Calculated properties

Within PBEsol, ordered Ru2NiAl1.5Ga1.5 in No. 139 is found to have a formation energy of -0.52 eV per atom. CsCl-type CsI in No. 221 (at a pressure of 2 GPa) was studied in r²SCAN, where its volume equals 43.6 Å³ per atom. In experiments on CsI (Pm-3m) at ambient pressure, the volume is 47.62 Å³/atom (diffraction). Within MACE-MPA-0 (machine-learned potential), Mg2PbSnS4 in No. 25 (remark: without LO-TO splitting) is found to have a highest zone-center phonon frequency of 263 cm⁻¹. Na2AgAuSe2 in No. 187 (at the lattice parameters of Na2AgAuTe2) was studied in PBEsol, where its lowest optical phonon at the zone centre (negative if imaginary) equals -61.82 cm⁻¹. NaCuHgSnSe4 in I-4 was studied in HSE06, where its calculated smallest direct gap equals 0.992 eV. GeSn4C in Cm (at 3 GPa) was studied in r²SCAN, where its density of states within about 0.2 eV of the Fermi level equals 0.117 states/eV per atom. MgZr2Rh in No. 99 was studied in HISS, where its density of states within about 0.2 eV of the Fermi level equals 0.378 states/eV per atom and its mean Fermi velocity equals 4.773 10⁵ m/s. ordered PtSe0.5S0.5 in No. 69 (-2.25% [100] uniaxial strain, lateral dimensions fixed) was studied in r²SCAN (remark: without LO-TO splitting), where its highest zone-center phonon frequency equals 408 cm⁻¹. InGa5P3Sb3 in No. 156 (at a pressure of 2 GPa) was studied in r²SCAN, where its volume equals 24.6 Å³ per atom. Within PBEsol, Ta5Ru in No. 12 (remark: without LO-TO splitting) is found to have a highest zone-center phonon frequency of 205 cm⁻¹. Within rVV10, Ga3Al3TeSe2S3 in No. 157 ((0001) in-plane biaxial strain of -1%) is found to have a volume of 24.7 Å³ per atom. Within r²SCAN, HgSn2ZnTe4 in C2/m is found to have a volume of 28.7 Å³ per atom. NaIrS2 in R3m was studied in r²SCAN, where its formation energy equals -0.84 eV per atom. YNiSb in No. 194 was studied in HSE06, where its lowest optical phonon at the zone centre (negative if imaginary) equals -62.35 cm⁻¹. Within r²SCAN+rVV10, In4As2NP in No. 8 (at a pressure of 1 GPa) is found to have a calculated band gap of 0.00 eV. ZrNiCuSi2 in No. 119 (+2.4% uniaxial deformation along [100]) was studied in SevenNet-l3i5 (machine-learned potential), where its energy relative to the unstrained cell equals 2.992 meV/atom and its uniaxial stress, positive in tension equals 2.900 GPa.